## Rb2CrSi3O9 [P1]
PBE+U results
mean atomic volume: 15.3 Å3/atom

## Ni4GeSi3 [Pm], +1.2% shear strain between [001] and [100]
DFT-PBEsol results
mean nearest-neighbour distance: 2.279 Å
minimum distance from Ni to its nearest neighbors: 2.257 Å
largest Ni–ligand distance in the first coordination shell: 2.739 Å

## palladium
DFT-PBEsol results
elastic stiffness coefficient c44: 88.26 GPa
VRH Poisson's ratio: 0.368
isotropic aggregate VP: 4.851 km s⁻¹
polycrystalline shear wave velocity: 2.219 km s⁻¹
Debye temperature from elastic constants: 303.8 K
observed: C44 71.37 GPa (single crystal, 293 K, ultrasonic), Poisson's ratio 0.39 (polycrystal, 295 K), longitudinal speed of sound 4.64 km/s (cubic, 0 K), transverse speed of sound 1900 m/s (fcc), Debye temperature 275 K (from elastic constants, elastic constants extrapolated to 0 K)

## Mg2SnPI3 [P4/mmm]
SevenNet-l3i5 (machine-learned potential) results
lowest optical-branch frequency at the BZ center (negative for an imaginary mode): -141.0 cm^-1

## TiSiC2 [R3m], +0.8% uniaxial strain along [0001]
r²SCAN+D3(BJ)-ATM results
mean atomic volume: 11.7 Å3/atom

## C2Si [P3m1], -1.2% biaxial strain in the (0001) plane
Tersoff (force field) results
elastic strain energy: 99.17 meV atom⁻¹
mean in-plane stress (negative in compression): -135.4 GPa

## GaAlN2 [Pmc21], on the lattice of InAlN2
HSE06@PBE results
calculated smallest direct gap: 3.021 eV

## GaAl2As3 [P3m1], -2% biaxial strain in the (11-20) plane
PET-OMAD-S (machine-learned potential) results
mean atomic volume: 22.2 Å3/atom